ScAlN2 (Pmmn, #59), +1.5% strain applied along the [100] axis by GGA-PBEsol -> volume per atom 9.9 A^3/atom
B2 IrAl (Pm-3m, #221), -1.5% strain applied along the [001] axis by HSE -> volume per atom 13.2 A^3/atom
InAlPAs (Pmm2) by GGA-PBEsol -> volume per atom 24.0 A^3/atom
SnPb3SSe3 (Pmm2, #25) by SOGGA11 -> volume per atom 27.1 A^3/atom
CdBeSSe (Pmn21), +1.6% biaxial strain in the (001) plane by r²SCAN -> volume per atom 21.3 A^3/atom
Pd2CuAl3 (P-3m1, #164) by r²SCAN -> volume per atom 13.8 A^3/atom
Pb2HgZn3Te6 (P3m1, #156) by r²SCAN -> volume per atom 34.9 A^3/atom
double perovskite Ba2FeWO6 (Fm-3m, #225) by AM05 -> volume per atom 13.1 A^3/atom [experiment: volume 13.46 Å³/atom (diffraction)]